Simulation summary

WC run on matlockite-type BaFBr finished: calculated minimum direct band gap = 4.652 eV [observed: optical gap 7.6 eV (excitation spectrum threshold)]
M06 run on Zn2Ge2PAs3 in C2 finished: calculated minimum direct band gap = 1.753 eV
r²SCAN run on H4GeNCl3 in R3, at the lattice parameters of H4SnNCl3 finished: calculated minimum direct band gap = 3.274 eV
B1WC run on In6AlGaP8 in Amm2 finished: calculated minimum direct band gap = 1.787 eV
DSH run on InGa5P2As4 in Pm, under biaxial strain of +1.2% in the (001) plane finished: calculated minimum direct band gap = 1.365 eV
HSE06 run on PbGe2Si5 in Pmm2 finished: calculated minimum direct band gap = 0.721 eV
PBEsol run on Ag6Ge2O7 in P21, -2% uniaxial strain along [001] (remark: doubtful: the gap is so narrow that the bands may be crossed or inverted) finished: calculated minimum direct band gap = 0.233 eV
HSE06 run on Sr4Zn2N2AsP in Pm finished: calculated minimum direct band gap = 1.708 eV
r²SCAN run on InGaTe2 in I222, under 1 GPa pressure (remark: doubtful: the gap is so narrow that the bands may be crossed or inverted) finished: calculated minimum direct band gap = 0.169 eV
TASK run on C4Cl3CoO4Ge in R3, at 2 GPa finished: calculated minimum direct band gap = 3.693 eV
HSE06 run on KTaSe2 in P63/mmc finished: calculated minimum direct band gap = 1.525 eV, direction-averaged hole mass mh (harmonic mean) = 0.501 m_0
LAK run on ZnCN2 in P63/mmc finished: calculated minimum direct band gap = 2.495 eV
SCAN0 run on SrGe3Te4 in Pm finished: calculated minimum direct band gap = 1.649 eV, median of the optical transition energies = 3.688 eV
GW (G0W0 from r²SCAN) run on Zn2CdS3 in Cmc2_1 finished: calculated minimum direct band gap = 3.022 eV
OFR2 run on MgZn2O3 in P3m1 finished: calculated minimum direct band gap = 1.178 eV [observed: MgZn2O3 (alloy, P63mc): band gap 3.99 eV (film, optical transmission)]
rVV10 run on carbon diselenide in P4_2/mnm finished: calculated minimum direct band gap = 1.968 eV
AM05 run on Li2CP2 in I4/mmm finished: calculated minimum direct band gap = 0.951 eV
DSH run on CdH12TeO9 in R3, under 3 GPa pressure finished: calculated minimum direct band gap = 7.857 eV
LDA run on Ga3Al5PAs7 in Pm, on the lattice of In3Al5PAs7 finished: calculated minimum direct band gap = 0.566 eV
TPSS run on TiGe2O6 in P-31m, at the lattice parameters of ZrGe2O6 finished: calculated minimum direct band gap = 2.154 eV
DD-RSH-CAM run on MgZnO2 in I-42d, under biaxial strain of -0.75% in the (001) plane finished: calculated minimum direct band gap = 5.389 eV [observed: MgZnO2 (alloy, P63mc): band gap 4.5 eV (film)]
HSE12 run on 1T-hafnium disulphide finished: calculated minimum direct band gap = 3.123 eV, direction-averaged hole mass mh (harmonic mean) = 0.788 m_0
N12-SX run on LaClAt2 in R3m, (0001) in-plane biaxial strain of +3%, no out-of-plane cell relaxation finished: calculated minimum direct band gap = 2.956 eV, direction-averaged hole mass mh (harmonic mean) = 0.573 m_0
DD-RSH-CAM run on Y2TaNbO8 in P2, at the lattice parameters of In2TaNbO8 finished: calculated minimum direct band gap = 6.541 eV, median of the optical transition energies = 11.50 eV